Calculated properties

Compound & Symmetry & Functional & Remark & Result & lab value \\
\hline
Gd1 Nb2 O7 Rb1 & P4/mmm & PBE+U & - & formation enthalpy -3.12 eV/atom & - \\
FeSi-type RuSi & P2₁3 & GW (G0W0 from PBEsol) & doubtful: the step to a band edge, which was taken from another method's bands, may not hold here & calculated E_gap 0.33 eV & band gap 0.26 eV (electrical transport) \\